DFT results

[r²SCAN] cubic NbC, on the lattice of NbN (remark: without LO-TO splitting): maximum zone-center phonon frequency (no LO-TO splitting) = 562 cm^-1 [experiment: unstrained NbC (Fm-3m): zone-centre TO phonon 17 THz, or 567 cm⁻¹ (zone-centre optical mode, TO and LO not distinguished)]
[r²SCAN] TaWMoS6, sheet, +1.2% biaxial strain in its plane (remark: without LO-TO splitting): maximum zone-center phonon frequency (no LO-TO splitting) = 413 cm^-1
[CHGNet 0.3.0 (machine-learned potential)] Ni3Ga (Pm-3m) (remark: without LO-TO splitting): maximum zone-center phonon frequency (no LO-TO splitting) = 226 cm^-1
[revPBE+D3(BJ)] cinnabar (HgS), -3% biaxial strain in the (0001) plane, other dimensions held (remark: without LO-TO splitting): maximum zone-center phonon frequency (no LO-TO splitting) = 309 cm^-1 [experiment: unstrained HgS (cinnabar, P3121): highest zone-centre phonon 347.6 cm⁻¹ (powder, Raman spectroscopy)]
[PET-MAD-S 1.6 (machine-learned potential)] RuCuAl (F-43m), +3% biaxial strain in the (111) plane, other dimensions held (remark: without LO-TO splitting): maximum zone-center phonon frequency (no LO-TO splitting) = 260 cm^-1
[r²SCAN] InAlAsSb (P3m1) (remark: without LO-TO splitting): maximum zone-center phonon frequency (no LO-TO splitting) = 309 cm^-1
[PET-OMat-S (machine-learned potential)] Ti3Nb2VN6 (Amm2) (remark: without LO-TO splitting): maximum zone-center phonon frequency (no LO-TO splitting) = 688 cm^-1
[SevenNet-0+D3(BJ) (machine-learned potential)] CdZn5Te6 (Amm2) (remark: doubtful: it relaxed to a cell whose proportions differ from the given one's by over 8%; without LO-TO splitting): maximum zone-center phonon frequency (no LO-TO splitting) = 223 cm^-1
[PBE] CaZnF4 (P4/mmm) (remark: without LO-TO splitting): maximum zone-center phonon frequency (no LO-TO splitting) = 415 cm^-1 [experiment: CaZnF4 (scheelite, I41/a): highest zone-centre phonon 474 cm⁻¹ (single crystal, 300 K, Raman scattering)]
[PET-OMAD-S (machine-learned potential)] Zr3Si3P8 (P-6) (remark: without LO-TO splitting): maximum zone-center phonon frequency (no LO-TO splitting) = 465 cm^-1
[PBE] Y2ScInN4 (I-4m2), +4.5% biaxial strain in the (001) plane, other dimensions held (remark: without LO-TO splitting): maximum zone-center phonon frequency (no LO-TO splitting) = 457 cm^-1
[PBE] rhombohedral KAsF6, +3% uniaxial strain along [11-20], other dimensions held (remark: without LO-TO splitting): maximum zone-center phonon frequency (no LO-TO splitting) = 639 cm^-1 [experiment: unstrained KAsF6 (R-3): highest zone-centre phonon 703 cm⁻¹ (powder, infrared absorption)]
[LDA] SnS (P4/nmm) (remark: without LO-TO splitting): maximum zone-center phonon frequency (no LO-TO splitting) = 199 cm^-1
[PET-OMat-S (machine-learned potential)] YScGaN3 (P3m1) (remark: without LO-TO splitting): maximum zone-center phonon frequency (no LO-TO splitting) = 599 cm^-1
[PET-MAD-S 1.6 (machine-learned potential)] Mg2MoN2Br (P-6m2) (remark: without LO-TO splitting): maximum zone-center phonon frequency (no LO-TO splitting) = 633 cm^-1
[PET-OMat-S (machine-learned potential)] trigonal Te (P3121) (remark: without LO-TO splitting): maximum zone-center phonon frequency (no LO-TO splitting) = 132 cm^-1 [experiment: highest zone-centre phonon 140 cm⁻¹ (trigonal, 300 K, Raman scattering)]
[r²SCAN] NaLaZr2O6 (Imm2) (remark: without LO-TO splitting): maximum zone-center phonon frequency (no LO-TO splitting) = 789 cm^-1
[PBEsol] stannite Cu2ZnSnSe4, at 8 GPa (remark: without LO-TO splitting): maximum zone-center phonon frequency (no LO-TO splitting) = 266 cm^-1 [experiment: Cu2ZnSnSe4 (I-4) at ambient pressure: highest zone-centre phonon 236 cm⁻¹ (powder, Raman)]
[SevenNet-0 (machine-learned potential)] PdAuSn8 (C222) (remark: without LO-TO splitting): maximum zone-center phonon frequency (no LO-TO splitting) = 125 cm^-1
[r²SCAN] wurtzite SiGe (P6_3mc), +3.6% biaxial strain in the (0001) plane, other dimensions held (remark: without LO-TO splitting): maximum zone-center phonon frequency (no LO-TO splitting) = 397 cm^-1 [experiment: Si0.5Ge0.5 (diamond-type random alloy, Fd-3m): highest zone-centre phonon 490 cm⁻¹ (film, 300 K, Raman scattering)]
[MACE-MPA-0 (machine-learned potential)] YTaO4 (Pbcn) (remark: without LO-TO splitting): maximum zone-center phonon frequency (no LO-TO splitting) = 813 cm^-1 [experiment: YTaO4 (C2/c): highest zone-centre phonon 825 cm⁻¹ (powder, Raman at room temperature)]
[SevenNet-0 (machine-learned potential)] AgNiCu2 (Cm) (remark: without LO-TO splitting): maximum zone-center phonon frequency (no LO-TO splitting) = 241 cm^-1
[PBE] LaCuOS (P4/nmm), +1.5% biaxial strain in the (110) plane, other dimensions held (remark: without LO-TO splitting): maximum zone-center phonon frequency (no LO-TO splitting) = 442 cm^-1
[PBE] ScBN2 (R3m) (remark: without LO-TO splitting): maximum zone-center phonon frequency (no LO-TO splitting) = 987 cm^-1